DFT-PBE run on rhombohedral Li2TaNbO6 [R-3, #148] finished: m_e* = 0.63 m0
r2SCAN+rVV10 run on monoclinic Sn2S3Se [Cm, #8], at 3 GPa (remark: doubtful) finished: m_e* = 0.31 m0
DFT-r2SCAN run on NaSnP [P63mc], +3% biaxial strain in the (10-10) plane finished: m_e* = 0.29 m0
mBJ run on alpha-aluminium trifluoride finished: m_e* = 0.62 m0
DFT-PBEsol run on CuSbBr4, sheet finished: m_e* = 0.34 m0
DFT-r2SCAN run on monoclinic La2TaNbO8 [P2, #3] finished: m_e* = 2.44 m0
DFT-PBEsol run on GeHfO4 [F-43m] finished: m_e* = 0.76 m0
DFT-PBE run on tetragonal LaYAl2O6 [I-42m, #121], +2% biaxial strain in the (100) plane finished: m_e* = 0.65 m0
DFT-PBE run on chalcopyrite beryllium silicon nitride finished: m_e* = 0.36 m0
optB88-vdW run on rhombohedral GaAl2B2N5 [R3m, #160] finished: m_e* = 0.42 m0
DFT-PBEsol run on monoclinic zirconium(IV) oxide [P21/c, #14], +1.6% biaxial strain in the (010) plane (remark: doubtful) finished: m_e* = 2.90 m0
DFT-PBE run on SnPbTi2O6 [P4mm] (remark: doubtful) finished: m_e* = 1.08 m0
revTPSS run on cubic Cs2PbSnBr6 [Fm-3m, #225], -0.8% uniaxial strain along [001] (remark: doubtful: the result may have an error that comes from the set-up or the analysis) finished: m_e* = 0.18 m0
DFT-r2SCAN run on tetragonal NaBaZrBiO6 [P4/nmm, #129] (remark: doubtful) finished: m_e* = 0.38 m0
rev-vdW-DF2 run on monoclinic Ge4SSe3 [Pm, #6], at 2 GPa finished: m_e* = 0.19 m0
DFT-PBE run on rhombohedral InAlO3 [R-3c, #167] finished: m_e* = 0.27 m0
DFT-r2SCAN run on alpha-anhydrous magnesium chloride finished: m_e* = 0.38 m0
PBE+D3(BJ)+U run on wurtzite-derived zinc silicon nitride, -0.5% biaxial strain in the (001) plane finished: m_e* = 0.34 m0
DFT-PBEsol run on trigonal Zn2SSe [P3m1, #156], +1% biaxial strain in the (11-20) plane finished: m_e* = 0.13 m0
LDA (VWN) run on SnZn5S6 [P3m1] finished: m_e* = 0.88 m0
DFT-PBE run on Zn2CdGa2GeO8 [Cm], -1% uniaxial strain along [010] finished: m_e* = 0.16 m0
RPBE run on tetragonal RbLiBa2Cl6 [P4/mmm, #123], at 3 GPa finished: m_e* = 0.59 m0
DFT (LDA) run on tausonite (strontium titanium trioxide), -0.75% biaxial strain in the (001) plane finished: m_e* = 0.51 m0 [experiment: SrTiO3 (Pm-3m): electron mass = 1.8 mₑ (roughly, a density-of-states mass, at light doping, below 9 K, from the electronic specific heat, on Nb-doped single crystals)]
r2SCAN+D3(BJ) run on hexagonal B2NP [P-6m2, #187], at 1 GPa finished: m_e* = 0.12 m0